compound  space group  system  functional  mean atomic volume [Å3/atom]  experiment
InPS4  I-4  +1% uniaxial strain along [100]  MACE-MPA-0 (machine-learned potential)  25.6  unstrained InPS4 (I-4): volume = 23.87 Å³/atom (diffraction)